Relaxed structures from a DFT study of W on La's site in LaAlO3 (R-3c)

They can include metastable forms and reference structures, such as a clean host or a free molecule. Learned potentials proposed many of the starting structures, and made any amorphous part.

A periodic cell (16 Al, 15 La, 48 O and 1 W atoms, net moment 1 μB), relaxed in DD-RSH-CAM with forces of up to 0.13 eV/Å left:
80
Lattice="-5.3688 3.0997 8.7405 -5.3688 -3.0997 -8.7405 0 -6.1993 8.7405" pbc="T T T"
W -4.743 -2.494 -5.788
Al -7.995 -1.628 -4.381
O -4.272 -2.318 -3.653
O -5.437 -4.769 -3.158
O -6.936 -2.435 -3.071
Al -5.396 -3.129 -2.268
O -3.863 -3.776 -1.28
O -5.291 -1.54 -1.17
La -5.381 -6.182 -1.12
La -8.06 -1.615 -1.119
La -2.69 -1.547 -1.034
O -6.558 -3.931 -0.906
Al -2.69 -4.649 -0.003
Al -0.025 -0.03 0.018
O -6.882 -0.744 0.941
O -4.221 -5.289 0.971
O -1.542 -0.702 0.955
O -5.337 -7.752 1.123
O -8.18 -3.065 1.065
La -5.37 -3.057 1.081
O -2.72 -3.088 1.052
O -4.197 -0.864 1.196
O -6.903 -5.509 1.27
O -9.638 -0.736 1.426
Al -5.404 -6.111 2.158
Al -8.074 -1.58 2.203
Al -2.665 -1.55 2.212
O -6.595 -2.259 3.14
O -3.861 -6.879 3.153
O -1.293 -2.405 3.171
O -5.421 -4.699 3.334
La -8.091 -4.627 3.309
La -2.66 -4.608 3.289
O -2.845 -0.066 3.324
O -8.073 0.024 3.271
La -5.325 -0.015 3.295
O -6.39 -7.295 3.361
O -9.232 -2.462 3.433
O -3.931 -2.466 3.359
Al -5.388 -3.104 4.378
Al -0.013 -3.081 4.371
Al -7.971 1.571 4.439
O -7.973 -6.188 5.385
O -1.481 -3.879 5.355
O -6.857 -3.756 5.381
La -2.646 -1.571 5.413
O -5.392 -1.522 5.417
O -4.204 0.914 5.384
La -5.376 -6.216 5.472
O -2.751 -6.24 5.507
La -8.092 -1.563 5.459
O -9.523 -3.988 5.602
O -4.168 -3.944 5.597
O -6.896 0.688 5.647
Al -8.036 -4.662 6.562
Al -2.685 -4.665 6.579
Al -5.368 -0.024 6.577
O -6.562 -5.351 7.53
O -1.183 -5.385 7.546
O -3.867 -0.767 7.47
La -5.348 -3.089 7.637
O -8.076 -3.124 7.689
O -2.622 -3.122 7.671
O -9.245 -5.585 7.754
O -3.882 -5.474 7.802
O -6.551 -0.901 7.783
O -5.319 1.481 7.767
Al -5.372 -6.2 8.731
Al -2.707 -1.561 8.742
O -4.201 -2.257 9.697
La -8.009 -4.659 9.782
O -5.406 -4.664 9.861
La -2.677 -4.689 9.868
La -5.41 0.006 9.898
O -6.88 -2.389 10.006
Al -5.356 -3.11 10.937
O -3.807 -3.809 11.876
O -5.319 -1.587 12.046
O -6.526 -3.963 12.203
La -5.327 -3.082 14.226

A periodic cell (16 Al, 15 La, 48 O and 1 W atoms, charge -1, net moment 2 μB), relaxed in DD-RSH-CAM:
80
Lattice="-5.3688 3.0997 8.7405 -5.3688 -3.0997 -8.7405 0 -6.1993 8.7405" pbc="T T T"
Al -5.34 -3.098 -8.662
W -6.254 -3.33 -5.163
O -5.181 -4.483 -3.514
O -6.765 -2.399 -3.285
O -3.983 -2.105 -3.128
Al -5.332 -3.106 -2.212
O -6.639 -4.105 -1.175
La -5.326 -6.224 -1.064
O -3.984 -3.873 -1.148
La -8.058 -1.532 -1.085
La -2.676 -1.544 -1.142
O -5.545 -1.645 -1.034
O -5.164 -7.625 0.919
O -7.862 -3.055 0.979
O -2.488 -3.036 0.957
O -9.281 -0.825 0.961
O -3.984 -0.836 0.977
La -5.404 -3.122 1.055
O -6.773 -5.523 1.151
O -4.069 -5.208 1.173
O -6.652 -0.648 1.185
O -1.257 -0.629 1.375
Al -2.75 -1.613 2.101
Al -5.341 -6.277 2.207
Al -8.067 -1.528 2.189
O -9.338 -2.556 3.138
O -4.048 -2.508 3.093
O -6.619 -7.302 3.241
O -3.892 -6.83 3.256
La -2.692 -4.665 3.267
La -8.041 -4.608 3.254
O -6.693 -2.34 3.267
O -1.372 -2.301 3.318
La -5.431 -0.001 3.273
O -2.937 0.011 3.252
O -5.55 -4.769 3.396
O -8.014 -0.062 3.357
Al -8.067 1.533 4.344
Al -10.703 -3.082 4.365
Al -5.367 -3.105 4.362
O -5.201 -1.45 5.319
La -5.343 -6.244 5.414
O -7.855 -6.1 5.358
O -2.49 -6.106 5.378
O -3.999 -3.888 5.408
La -8.066 -1.505 5.396
O -9.374 -3.842 5.457
La -2.681 -1.563 5.484
O -6.715 0.769 5.485
O -6.694 -3.681 5.593
O -1.284 -3.711 5.636
O -4.062 1.011 5.551
Al -8.038 -4.632 6.562
Al -2.689 -4.644 6.567
Al -5.367 0.004 6.554
O -9.42 -5.586 7.489
O -4.056 -5.587 7.489
O -6.676 -0.982 7.526
O -3.982 -0.715 7.626
O -6.715 -5.404 7.676
O -1.384 -5.441 7.742
La -5.379 -3.111 7.657
O -8.201 -3.2 7.782
O -2.865 -3.186 7.762
O -5.552 1.473 7.787
Al -5.358 -6.207 8.711
Al -8.038 -1.567 8.724
Al -2.69 -1.568 8.738
O -5.168 -4.59 9.746
O -6.741 -2.378 9.842
La -8.076 -4.699 9.891
La -2.654 -4.67 9.852
O -4.074 -2.115 9.913
La -5.341 0.064 9.854
Al -5.36 -3.075 10.922
O -6.636 -4.027 11.943
O -3.964 -3.741 12.016
O -5.544 -1.589 12.126
Al -2.748 -4.555 13.133
La -5.402 -3.066 14.21

A periodic cell (16 Al, 15 La, 48 O and 1 W atoms, charge -2, net moment 3 μB), relaxed in DD-RSH-CAM:
80
Lattice="-5.3688 3.0997 8.7405 -5.3688 -3.0997 -8.7405 0 -6.1993 8.7405" pbc="T T T"
W -5.021 -3.86 -5.564
Al -8.013 -1.561 -4.394
Al -2.738 -1.558 -4.377
O -5.265 -4.547 -3.467
O -6.838 -2.3 -3.129
O -4.039 -2.076 -3.126
Al -5.366 -3.075 -2.238
O -6.631 -4.084 -1.176
O -3.96 -3.883 -1.191
La -5.376 -6.195 -1.069
La -2.672 -1.568 -1.1
La -8.049 -1.548 -1.109
O -5.49 -1.651 -0.955
O -5.309 -7.618 0.919
O -7.882 -2.993 0.953
O -2.625 -3.043 0.993
O -1.521 -0.649 0.959
O -6.772 -5.423 1.137
O -4.101 -5.266 1.103
La -5.33 -3.124 1.08
O -6.804 -0.535 1.112
O -9.468 -0.793 1.176
O -4.153 -0.835 1.187
Al -5.378 -6.239 2.206
Al -7.952 -1.574 2.152
Al -2.684 -1.519 2.175
O -3.91 -6.82 3.22
O -1.264 -2.259 3.234
O -6.552 -2.224 3.169
O -6.737 -6.953 3.259
La -8.003 -4.74 3.267
La -2.69 -4.656 3.269
O -9.177 -2.681 3.298
O -3.902 -2.506 3.28
La -5.345 0.019 3.279
O -2.891 -0.04 3.34
O -5.452 -4.677 3.353
O -8.257 -0.095 3.358
Al -5.352 -3.094 4.374
O -2.529 -6.113 5.346
La -5.381 -6.264 5.407
O -8.002 -6.121 5.392
O -5.246 -1.493 5.371
La -2.63 -1.477 5.4
O -6.833 -3.675 5.452
O -1.459 -3.649 5.507
La -8.069 -1.538 5.457
O -6.785 0.708 5.494
O -4.104 0.928 5.477
O -4.145 -3.951 5.563
O -9.538 -3.923 5.621
Al -8.051 -4.651 6.572
Al -2.691 -4.655 6.563
Al -5.359 -0.022 6.554
O -6.582 -5.385 7.526
O -1.225 -5.368 7.531
O -3.916 -5.649 7.623
O -6.653 -0.956 7.593
O -3.935 -0.743 7.571
O -9.287 -5.61 7.672
La -5.35 -3.099 7.656
O -5.459 1.491 7.701
O -8.13 -3.191 7.765
O -2.816 -3.202 7.79
Al -5.358 -6.194 8.731
Al -8.04 -1.567 8.739
Al -2.688 -1.549 8.732
Al -0.025 -6.182 8.752
O -5.22 -4.555 9.702
La -8.145 -4.665 9.89
La -2.622 -4.68 9.895
O -6.797 -2.364 9.924
O -4.093 -2.107 9.902
La -5.368 0.107 9.893
Al -5.375 -3.098 10.92
O -6.658 -4.105 11.957
O -3.988 -3.837 11.963
O -5.528 -1.658 12.181
Al -5.381 -0.091 13.171
La -5.366 -3.147 14.225

A periodic cell (16 Al, 15 La, 48 O and 1 W atoms, charge -3), relaxed in DD-RSH-CAM with forces of up to 0.13 eV/Å left:
80
Lattice="-5.3688 3.0997 8.7405 -5.3688 -3.0997 -8.7405 0 -6.1993 8.7405" pbc="T T T"
W -4.886 -4.196 -5.381
Al -2.739 -1.576 -4.375
O -5.448 -4.574 -3.274
O -6.844 -2.287 -3.141
O -4.06 -2.112 -3.144
Al -5.396 -3.07 -2.198
La -5.382 -6.186 -1.065
O -6.637 -4.082 -1.133
O -3.973 -3.85 -1.137
La -2.655 -1.604 -1.092
La -8.07 -1.545 -1.122
O -5.493 -1.624 -0.976
Al -8.047 -4.631 -0.018
Al -0.021 -0.007 0.054
O -7.782 -2.961 0.832
O -5.317 -7.65 0.95
O -2.647 -3.054 1.022
O -1.536 -0.645 0.975
O -6.808 -0.473 1.04
O -6.774 -5.453 1.149
O -4.098 -5.306 1.095
La -5.301 -3.13 1.056
O -9.466 -0.835 1.199
O -4.169 -0.828 1.205
Al -7.855 -1.554 2.067
Al -5.38 -6.258 2.21
Al -2.7 -1.512 2.193
O -6.39 -2.187 3.048
O -8.852 -2.628 3.07
O -3.912 -6.862 3.214
O -6.703 -7.007 3.276
La -7.989 -4.726 3.265
O -5.422 -4.701 3.349
La -2.714 -4.655 3.264
O -3.891 -2.515 3.321
O -1.403 -2.244 3.288
O -8.144 -0.092 3.337
La -5.359 0.019 3.294
O -2.871 -0.011 3.34
Al -8.029 -7.743 4.348
Al -5.356 -3.077 4.357
Al -0.138 -3.193 4.486
La -8.234 -1.567 5.337
La -5.372 -6.258 5.421
O -8.027 -6.114 5.386
O -2.583 -6.122 5.35
O -6.855 -3.688 5.379
O -5.27 -1.481 5.372
La -2.654 -1.47 5.41
O -1.517 -3.713 5.512
O -6.781 0.766 5.526
O -4.119 0.938 5.466
O -4.184 -3.951 5.594
O -9.56 -3.902 5.58
Al -2.715 -4.668 6.578
Al -8.049 -4.634 6.553
Al -5.388 -0.02 6.569
O -1.221 -5.376 7.538
O -6.553 -5.347 7.48
O -3.935 -0.75 7.542
O -3.897 -5.661 7.648
La -5.385 -3.05 7.634
O -6.645 -0.915 7.642
O -9.277 -5.591 7.682
O -8.131 -3.181 7.742
O -5.434 1.506 7.711
O -2.814 -3.203 7.793
Al -5.355 -6.173 8.718
Al -8.033 -1.558 8.728
O -5.209 -4.533 9.693
La -8.167 -4.654 9.897
La -2.643 -4.679 9.877
O -6.806 -2.376 9.922
O -4.082 -2.091 9.89
La -5.338 0.102 10.016
Al -5.374 -3.086 10.91
O -6.636 -4.065 11.981
O -3.979 -3.803 11.955
O -5.522 -1.594 12.144
La -5.395 -3.149 14.234

A periodic cell (16 Al, 15 La, 48 O and 1 W atoms, charge -1), relaxed in DD-RSH-CAM:
80
Lattice="-5.3688 3.0997 8.7405 -5.3688 -3.0997 -8.7405 0 -6.1993 8.7405" pbc="T T T"
W -4.738 -2.476 -5.777
Al -7.996 -1.621 -4.381
O -4.257 -2.29 -3.589
O -5.428 -4.761 -3.168
O -6.933 -2.427 -3.069
Al -5.393 -3.125 -2.263
O -3.865 -3.784 -1.274
O -5.3 -1.546 -1.152
La -5.376 -6.193 -1.11
La -8.062 -1.605 -1.112
La -2.699 -1.551 -1.054
O -6.556 -3.94 -0.913
Al -2.693 -4.653 -0.003
Al -5.37 -0.002 -0.004
Al -0.02 -0.031 0.029
O -6.871 -0.748 0.937
O -1.548 -0.734 0.924
O -4.225 -5.288 0.968
O -8.172 -3.064 1.046
O -5.376 -7.728 1.066
La -5.372 -3.069 1.084
O -2.73 -3.095 1.057
O -4.198 -0.868 1.208
O -6.899 -5.496 1.277
O -9.606 -0.744 1.382
Al -5.389 -6.136 2.176
Al -8.083 -1.574 2.203
Al -2.664 -1.553 2.209
O -6.589 -2.282 3.124
O -3.837 -6.808 3.172
O -1.282 -2.397 3.164
O -5.418 -4.686 3.336
La -8.079 -4.645 3.307
La -2.663 -4.618 3.283
O -2.834 -0.063 3.32
O -8.011 -0.013 3.296
La -5.342 -0.013 3.287
O -6.427 -7.241 3.382
O -9.225 -2.504 3.412
O -3.923 -2.46 3.373
Al -5.392 -3.101 4.378
Al -0.012 -3.084 4.368
O -7.988 -6.187 5.393
O -1.49 -3.862 5.357
O -6.867 -3.753 5.377
La -2.636 -1.565 5.407
La -8.124 -1.542 5.427
O -5.406 -1.518 5.412
O -4.203 0.906 5.377
La -5.374 -6.213 5.472
O -2.74 -6.226 5.507
O -9.535 -3.986 5.603
O -4.18 -3.939 5.615
O -6.894 0.702 5.651
Al -8.043 -4.658 6.562
Al -2.683 -4.665 6.584
Al -5.37 -0.026 6.572
O -6.554 -5.354 7.517
O -1.181 -5.403 7.526
O -3.867 -0.779 7.46
O -9.243 -5.583 7.744
O -8.076 -3.126 7.689
La -5.362 -3.096 7.656
O -2.62 -3.132 7.685
O -3.877 -5.486 7.806
O -6.549 -0.899 7.786
O -5.305 1.475 7.758
Al -2.704 -1.566 8.742
O -4.203 -2.246 9.701
La -8.043 -4.674 9.815
O -5.404 -4.663 9.857
La -2.64 -4.708 9.887
La -5.405 0.022 9.903
O -6.879 -2.388 10.004
Al -5.359 -3.113 10.936
O -3.817 -3.812 11.875
O -5.332 -1.597 12.056
O -6.522 -3.968 12.204
Al -8 -4.628 13.16
La -5.336 -3.09 14.227

A periodic cell (16 Al, 15 La, 48 O and 1 W atoms, charge -2, net moment 1 μB), relaxed in DD-RSH-CAM:
80
Lattice="-5.3688 3.0997 8.7405 -5.3688 -3.0997 -8.7405 0 -6.1993 8.7405" pbc="T T T"
W -4.895 -3.94 -5.46
Al -8.012 -1.56 -4.397
O -5.334 -4.609 -3.374
O -6.826 -2.321 -3.146
O -4.038 -2.11 -3.146
Al -5.374 -3.079 -2.216
O -3.966 -3.851 -1.154
La -5.372 -6.191 -1.066
O -6.631 -4.065 -1.131
La -2.663 -1.584 -1.096
La -8.053 -1.546 -1.126
O -5.483 -1.63 -0.983
Al -5.385 -9.284 0.026
O -5.307 -7.643 0.948
O -7.897 -2.993 0.949
O -2.624 -3.053 1.03
O -1.521 -0.652 0.956
O -4.112 -5.278 1.097
La -5.321 -3.122 1.066
O -6.793 -0.539 1.059
O -6.792 -5.443 1.157
O -9.451 -0.794 1.186
O -4.154 -0.837 1.197
Al -7.917 -1.547 2.098
Al -5.379 -6.242 2.205
Al -2.669 -1.519 2.186
O -6.545 -2.236 3.127
O -3.909 -6.851 3.212
O -1.249 -2.264 3.25
O -6.687 -7.021 3.271
La -8.009 -4.716 3.27
O -5.449 -4.688 3.349
La -2.707 -4.663 3.264
O -9.214 -2.621 3.269
O -3.897 -2.501 3.304
O -8.158 -0.059 3.305
La -5.344 0.016 3.283
O -2.847 -0.042 3.339
Al -2.719 -7.747 4.363
Al -5.371 -3.092 4.375
Al -0.077 -3.217 4.457
La -5.373 -6.257 5.419
O -7.996 -6.131 5.386
O -2.562 -6.119 5.352
O -6.863 -3.682 5.409
La -8.176 -1.496 5.365
O -5.265 -1.489 5.369
La -2.644 -1.485 5.416
O -1.504 -3.686 5.495
O -6.777 0.742 5.515
O -4.103 0.924 5.459
O -9.565 -3.951 5.599
O -4.177 -3.956 5.58
Al -2.705 -4.659 6.569
Al -8.052 -4.638 6.556
Al -5.371 -0.021 6.558
O -6.568 -5.359 7.507
O -1.217 -5.364 7.532
O -3.899 -5.65 7.644
La -5.38 -3.074 7.641
O -6.635 -0.92 7.641
O -3.929 -0.742 7.552
O -9.274 -5.599 7.676
O -8.14 -3.177 7.747
O -5.427 1.503 7.707
O -2.815 -3.194 7.784
Al -5.351 -6.186 8.721
Al -8.037 -1.559 8.734
Al -2.695 -1.546 8.734
O -5.225 -4.555 9.705
La -8.133 -4.656 9.878
La -2.639 -4.677 9.874
O -6.813 -2.381 9.922
O -4.11 -2.097 9.887
La -5.353 0.132 9.924
Al -5.375 -3.093 10.915
O -3.96 -3.825 11.945
O -6.63 -4.079 11.98
O -5.528 -1.647 12.166
La -5.377 -3.156 14.227

A periodic cell (16 Al, 15 La, 48 O and 1 W atoms, net moment 3 μB), relaxed in DD-RSH-CAM:
80
Lattice="-5.3688 3.0997 8.7405 -5.3688 -3.0997 -8.7405 0 -6.1993 8.7405" pbc="T T T"
W -4.948 -2.384 -5.461
O -4.214 -2.282 -3.466
O -5.316 -4.763 -3.149
O -6.906 -2.49 -3.147
Al -5.405 -3.125 -2.208
O -3.896 -3.703 -1.158
O -5.435 -1.505 -1.162
La -5.375 -6.193 -1.124
La -8.059 -1.565 -1.086
La -2.673 -1.561 -1.051
O -6.578 -3.965 -0.964
Al -5.354 -0.003 0.01
O -4.175 -5.362 0.989
O -9.451 -1.031 0.992
O -1.478 -0.768 0.964
O -6.807 -0.704 1.028
O -6.854 -5.677 1.112
O -2.624 -3.171 1.146
La -5.377 -3.069 1.087
O -4.127 -0.936 1.115
O -7.908 -3.187 1.186
O -5.234 -7.891 1.279
Al -5.406 -6.117 2.136
Al -8.098 -1.57 2.175
Al -2.646 -1.554 2.21
O -5.519 -4.615 3.199
O -2.859 0.003 3.244
O -8.289 0.06 3.18
O -3.937 -6.846 3.269
La -8.085 -4.635 3.283
La -2.638 -4.585 3.281
O -9.278 -2.479 3.342
O -3.949 -2.436 3.341
O -1.308 -2.297 3.266
O -6.628 -2.119 3.294
La -5.331 -0.022 3.284
O -6.524 -7.16 3.384
Al -5.38 -3.1 4.377
Al -0.014 -3.074 4.353
Al -2.673 1.499 4.388
Al -7.954 1.553 4.426
O -1.45 -3.86 5.391
O -6.82 -3.796 5.39
La -8.125 -1.583 5.435
La -2.645 -1.555 5.425
O -4.176 0.868 5.374
O -7.944 -6.235 5.508
La -5.404 -6.176 5.531
O -4.141 -4.086 5.464
O -9.497 -4.036 5.481
O -5.225 -1.613 5.544
O -6.863 0.529 5.474
O -2.572 -6.297 5.567
Al -2.683 -4.659 6.574
Al -8.054 -4.643 6.553
Al -5.37 -0.015 6.561
O -5.504 1.603 7.542
O -6.598 -5.263 7.635
O -8.152 -3.062 7.591
La -5.336 -3.06 7.65
O -2.797 -3.038 7.554
O -3.906 -0.592 7.641
O -9.294 -5.488 7.731
O -3.911 -5.498 7.742
O -1.227 -5.238 7.688
O -6.578 -0.866 7.758
Al -8.054 -1.558 8.73
Al -2.689 -1.562 8.744
Al -5.363 3.049 8.773
O -4.161 -2.237 9.742
La -8.002 -4.673 9.764
O -5.274 -4.702 9.903
La -2.673 -4.732 9.872
O -6.852 -2.514 9.882
La -5.383 0.024 9.876
Al -5.355 -3.115 10.927
O -3.864 -3.722 11.976
O -5.46 -1.551 11.975
O -6.58 -3.994 12.123
La -5.338 -3.091 14.227

A periodic cell (16 Al, 16 La and 48 O atoms), relaxed in DD-RSH-CAM:
80
Lattice="-5.3688 3.0997 8.7405 -5.3688 -3.0997 -8.7405 0 -6.1993 8.7405" pbc="T T T"
La -5.361 -3.094 -5.465
O -6.824 -2.5 -3.261
O -4.141 -2.214 -3.345
O -5.234 -4.684 -3.228
Al -5.366 -3.099 -2.186
La -5.36 -6.191 -1.091
O -3.908 -3.698 -1.111
La -8.043 -1.54 -1.094
O -5.498 -1.514 -1.143
La -2.678 -1.541 -1.096
O -6.591 -3.984 -1.027
Al -8.05 -4.649 -0.001
O -4.141 -5.312 1.027
O -6.819 -0.67 1.029
O -1.45 -0.666 1.031
O -5.221 -7.786 1.146
O -6.823 -5.609 1.102
O -7.909 -3.14 1.149
La -5.37 -3.104 1.093
O -2.545 -3.132 1.139
O -9.502 -0.957 1.097
O -4.132 -0.947 1.103
Al -5.365 -6.199 2.184
Al -8.05 -1.549 2.184
Al -2.681 -1.549 2.184
O -5.51 -4.612 3.223
O -8.19 0.041 3.219
O -2.816 0.034 3.229
O -6.591 -7.085 3.342
O -3.908 -6.787 3.267
La -8.045 -4.64 3.277
La -2.672 -4.637 3.275
O -9.281 -2.429 3.339
O -3.913 -2.433 3.336
O -1.229 -2.151 3.265
O -6.598 -2.142 3.271
La -5.359 0.01 3.277
Al -8.05 -7.748 4.37
Al -10.734 -3.099 4.37
Al -5.366 -3.099 4.369
O -6.819 -3.763 5.403
O -1.451 -3.769 5.4
O -4.141 0.887 5.397
O -7.915 -6.232 5.51
La -5.372 -6.205 5.462
O -2.541 -6.239 5.519
O -4.133 -4.055 5.467
O -9.502 -4.046 5.474
La -8.057 -1.557 5.462
O -5.222 -1.587 5.516
La -2.686 -1.557 5.462
O -6.823 0.59 5.472
Al -8.05 -4.649 6.555
Al -2.682 -4.649 6.555
Al -5.366 0.001 6.555
O -6.598 -5.251 7.635
O -1.23 -5.242 7.642
O -8.186 -3.064 7.598
La -5.36 -3.092 7.645
O -2.821 -3.058 7.589
O -3.908 -0.588 7.637
O -5.511 1.588 7.594
O -9.281 -5.533 7.706
O -3.911 -5.528 7.712
O -6.59 -0.885 7.713
Al -10.734 -6.198 8.74
Al -5.366 -6.199 8.739
Al -8.05 -1.549 8.739
La -8.053 -4.657 9.832
La -2.688 -4.657 9.834
O -6.823 -2.5 9.85
O -4.14 -2.215 9.766
La -5.371 -0.008 9.831
O -5.232 -4.683 9.881
Al -5.366 -3.099 10.925
O -3.907 -3.698 12
O -5.498 -1.515 11.967
O -6.592 -3.983 12.084
Al -8.05 -4.649 13.11
La -5.371 -3.104 14.204

A periodic cell (16 Al, 15 La, 48 O and 1 W atoms, net moment 3 μB), relaxed in HSE06:
80
Lattice="-5.3688 3.0997 8.7405 -5.3688 -3.0997 -8.7405 0 -6.1993 8.7405" pbc="T T T"
W -4.952 -2.398 -5.466
O -4.218 -2.28 -3.469
O -5.302 -4.761 -3.149
O -6.906 -2.494 -3.15
Al -5.403 -3.125 -2.208
O -3.893 -3.696 -1.155
O -5.444 -1.507 -1.161
La -5.377 -6.192 -1.125
La -8.058 -1.563 -1.085
La -2.671 -1.562 -1.053
O -6.572 -3.972 -0.963
Al -5.355 -0.003 0.01
O -4.178 -5.357 0.991
O -9.453 -1.035 0.992
O -1.481 -0.759 0.964
O -6.808 -0.698 1.033
O -6.859 -5.682 1.109
O -2.612 -3.169 1.148
La -5.371 -3.071 1.089
O -4.129 -0.943 1.114
O -7.896 -3.185 1.185
O -5.231 -7.889 1.278
Al -5.409 -6.119 2.137
Al -8.095 -1.57 2.176
Al -2.646 -1.552 2.21
O -5.528 -4.615 3.202
O -2.865 0.006 3.243
O -8.292 0.056 3.186
O -3.938 -6.845 3.271
La -8.085 -4.637 3.28
La -2.639 -4.582 3.281
O -9.274 -2.483 3.342
O -3.946 -2.439 3.34
O -1.297 -2.277 3.266
O -6.624 -2.112 3.296
La -5.33 -0.021 3.284
O -6.523 -7.17 3.38
Al -5.379 -3.101 4.378
Al -0.013 -3.072 4.353
Al -2.673 1.5 4.387
Al -7.956 1.551 4.428
O -6.823 -3.791 5.391
O -1.452 -3.849 5.393
La -8.125 -1.587 5.437
La -2.643 -1.555 5.425
O -4.181 0.879 5.375
O -7.938 -6.235 5.507
La -5.405 -6.181 5.528
O -4.143 -4.095 5.46
O -9.5 -4.041 5.481
O -5.215 -1.613 5.544
O -6.864 0.52 5.475
O -2.564 -6.295 5.566
Al -2.683 -4.659 6.573
Al -8.055 -4.644 6.553
Al -5.368 -0.015 6.561
O -5.512 1.604 7.542
O -6.596 -5.257 7.636
O -8.163 -3.062 7.592
La -5.338 -3.066 7.648
O -2.809 -3.039 7.554
O -3.901 -0.584 7.641
O -9.293 -5.493 7.731
O -3.909 -5.509 7.737
O -1.224 -5.228 7.689
O -6.574 -0.875 7.756
Al -8.055 -1.557 8.732
Al -2.689 -1.562 8.743
Al -5.365 3.051 8.772
O -4.166 -2.228 9.743
La -8.005 -4.677 9.771
O -5.263 -4.701 9.902
La -2.676 -4.732 9.869
O -6.855 -2.521 9.881
La -5.384 0.025 9.876
Al -5.357 -3.114 10.928
O -3.864 -3.715 11.978
O -5.473 -1.549 11.977
O -6.579 -4.001 12.122
La -5.341 -3.088 14.227

A periodic cell (16 Al, 15 La, 48 O and 1 W atoms, charge +1, net moment 2 μB), relaxed in HSE06 with forces of up to 0.16 eV/Å left:
80
Lattice="-5.3688 3.0997 8.7405 -5.3688 -3.0997 -8.7405 0 -6.1993 8.7405" pbc="T T T"
W -4.799 -2.49 -5.737
Al -5.374 -6.165 -4.376
O -4.334 -2.299 -3.699
O -5.409 -4.753 -3.165
O -6.953 -2.458 -3.081
Al -5.41 -3.122 -2.257
O -3.856 -3.735 -1.287
O -5.324 -1.524 -1.18
La -5.384 -6.171 -1.138
La -8.056 -1.603 -1.132
La -2.679 -1.531 -1.033
O -6.545 -3.934 -0.904
Al -2.685 -4.621 -0.019
Al -0.026 -0.006 0.019
O -6.9 -0.684 0.95
O -4.208 -5.273 0.962
O -2.687 -3.071 1.046
O -8.164 -3.024 1.048
O -1.552 -0.662 0.953
La -5.359 -3.041 1.075
O -5.32 -7.756 1.153
O -4.203 -0.862 1.185
O -6.901 -5.51 1.268
O -9.675 -0.687 1.493
Al -5.391 -6.097 2.134
Al -8.071 -1.559 2.207
Al -2.66 -1.532 2.203
O -3.848 -6.939 3.086
O -6.582 -2.237 3.133
O -1.27 -2.354 3.169
O -5.415 -4.719 3.343
La -8.089 -4.61 3.301
La -2.646 -4.581 3.275
O -3.921 -2.473 3.337
O -2.855 -0.054 3.323
O -8.128 0.037 3.276
La -5.319 -0.012 3.286
O -6.356 -7.348 3.379
O -9.221 -2.46 3.429
Al -5.378 -3.091 4.367
Al -2.644 1.481 4.37
O -1.481 -3.852 5.349
O -7.942 -6.181 5.386
O -6.851 -3.736 5.372
La -2.65 -1.569 5.409
O -5.361 -1.503 5.404
O -4.217 0.953 5.383
La -5.378 -6.168 5.496
O -2.748 -6.223 5.462
La -8.084 -1.562 5.465
O -9.523 -3.992 5.592
O -4.164 -3.934 5.585
O -6.909 0.693 5.637
Al -8.034 -4.647 6.544
Al -2.681 -4.65 6.565
Al -5.363 -0.002 6.569
O -1.173 -5.357 7.536
O -6.558 -5.304 7.542
O -3.861 -0.743 7.467
La -5.317 -3.05 7.619
O -8.089 -3.103 7.673
O -2.643 -3.111 7.671
O -9.227 -5.569 7.778
O -3.873 -5.488 7.772
O -6.544 -0.891 7.763
O -5.32 1.497 7.783
Al -5.36 -6.189 8.72
Al -2.699 -1.54 8.739
La -7.921 -4.606 9.705
O -4.19 -2.214 9.705
La -2.693 -4.673 9.847
O -5.366 -4.636 9.836
La -5.407 0.016 9.891
O -6.866 -2.384 9.977
Al -5.339 -3.09 10.932
O -3.788 -3.78 11.876
O -5.345 -1.574 12.044
O -6.517 -3.973 12.168
Al -7.951 -4.618 13.156
La -5.33 -3.06 14.217

A periodic cell (16 Al, 15 La, 48 O and 1 W atoms, charge +1, net moment 2 μB), relaxed in DD-RSH-CAM:
80
Lattice="-5.3688 3.0997 8.7405 -5.3688 -3.0997 -8.7405 0 -6.1993 8.7405" pbc="T T T"
W -4.79 -2.479 -5.735
Al -5.375 -6.167 -4.376
O -4.331 -2.298 -3.699
O -5.42 -4.753 -3.168
O -6.95 -2.454 -3.082
Al -5.413 -3.123 -2.259
O -3.863 -3.742 -1.289
O -5.32 -1.525 -1.18
La -5.383 -6.17 -1.14
La -8.055 -1.604 -1.13
La -2.68 -1.533 -1.034
O -6.555 -3.93 -0.909
Al -2.685 -4.62 -0.02
Al -0.026 -0.005 0.023
O -4.205 -5.281 0.957
O -2.703 -3.073 1.046
O -6.896 -0.686 0.954
O -1.548 -0.676 0.955
O -8.17 -3.022 1.051
La -5.361 -3.04 1.073
O -5.328 -7.759 1.162
O -4.2 -0.855 1.181
O -6.894 -5.506 1.266
O -9.671 -0.677 1.494
Al -5.389 -6.093 2.129
Al -8.074 -1.557 2.21
Al -2.661 -1.534 2.204
O -3.845 -6.943 3.081
O -6.591 -2.24 3.135
O -1.283 -2.374 3.171
O -5.404 -4.716 3.334
La -8.091 -4.61 3.3
La -2.645 -4.58 3.277
O -3.931 -2.462 3.339
O -2.846 -0.056 3.322
O -8.13 0.04 3.276
La -5.314 -0.012 3.286
O -6.352 -7.341 3.381
O -9.229 -2.459 3.426
Al -5.38 -3.091 4.367
Al -2.643 1.476 4.372
O -7.952 -6.184 5.391
O -1.475 -3.858 5.356
O -6.845 -3.748 5.37
La -2.652 -1.568 5.412
O -5.373 -1.508 5.409
O -4.213 0.94 5.385
La -5.379 -6.169 5.494
O -2.75 -6.225 5.46
La -8.085 -1.56 5.461
O -9.516 -3.986 5.592
O -4.16 -3.931 5.582
O -6.904 0.7 5.632
Al -8.032 -4.646 6.544
Al -2.68 -4.651 6.565
Al -5.363 -0.004 6.57
O -1.178 -5.364 7.543
O -6.56 -5.307 7.543
O -3.869 -0.749 7.473
La -5.314 -3.041 7.621
O -8.073 -3.099 7.67
O -2.641 -3.113 7.671
O -9.231 -5.559 7.778
O -3.878 -5.483 7.767
O -6.552 -0.876 7.763
O -5.312 1.503 7.781
Al -5.358 -6.188 8.719
Al -2.7 -1.541 8.739
La -7.919 -4.605 9.7
O -4.181 -2.22 9.711
La -2.691 -4.674 9.848
O -5.37 -4.633 9.834
La -5.407 0.015 9.889
O -6.861 -2.377 9.977
Al -5.336 -3.09 10.932
O -3.789 -3.789 11.879
O -5.336 -1.579 12.047
O -6.518 -3.971 12.166
Al -7.945 -4.617 13.154
La -5.327 -3.061 14.217
